DFT results

Compound  Space group  System  observed  Theory  Remark  Result
ordered Ge<sub>0.875</sub>Sn<sub>0.125</sub>  P3m1, trigonal  -  -  PET-OMat-S (machine-learned potential)  -  volume 26 Å³ per atom
TiGeO4  Pmmm  +1% uniaxial strain along [100]  -  rigid-ion Morse (force field)  -  energy relative to the unstrained cell 1.245 meV/atom; uniaxial stress, positive in tension 3.996 GPa
BaSrHfZrO6  P2/m  at 4 GPa  -  MACE-MPA-0+D3(BJ) (machine-learned potential)  -  volume 14 Å³ per atom
B2 NiAl  Pm-3m, cubic  -2% strain applied along the [111] axis  -  EAM (force field)  -  energy relative to the unstrained cell 2.983 meV/atom; uniaxial stress, positive in tension -3.736 GPa
CdIn  Pmmn, orthorhombic  -  -  DFT (PBE)  -  density of states within about 0.2 eV of the Fermi level 0.429 states/eV per atom
Li<sub>2</sub>GaAlGe<sub>2</sub>  P-4m2, tetragonal  -  -  DFT (PBE)  -  volume 18 Å³ per atom
3R-MoS2  R3m  -  bulk modulus = 49 GPa (3-layer polytype, powder, 300 K, synchrotron X-ray diffraction)  DFT (LDA)  -  bulk modulus 67 GPa
Au<sub>2</sub>P<sub>3</sub>  C2/m, monoclinic  +0.8% strain applied along the [010] axis  -  PET-MAD-S 1.6 (machine-learned potential)  -  energy relative to the unstrained cell 0.420 meV/atom; uniaxial stress, positive in tension 0.875 GPa
ScAlO<sub>3</sub>  Cm, monoclinic  -1.6% strain applied along the [100] axis  unstrained ScAlO3 (Pnma): volume = 9.30 Å³/atom (diffraction)  rigid-ion Morse (force field)  -  volume 11 Å³ per atom
Bi<sub>3</sub>SbS<sub>6</sub>  R3m, rhombohedral  -  -  PET-MAD-S 1.6+D3(BJ) (machine-learned potential)  without LO-TO splitting  top optical phonon 279 cm⁻¹
HfPd3  R-3m  -  HfPd3 (P63/mmc): volume = 15.57 Å³/atom (diffraction)  r²SCAN+rVV10  -  volume 16 Å³ per atom
GeSi<sub>2</sub>C<sub>2</sub>Sn  P3m1, trigonal  -  -  DFT (PBEsol)  -  lattice constant a 3.492 Å; lattice constant c 17.60 Å; density 4.851 g/cm³; mean distance to the nearest neighbour 2.087 Å; shortest distance from C to its first shell of neighbours 1.882 Å; longest distance from C to its first shell of neighbours 2.203 Å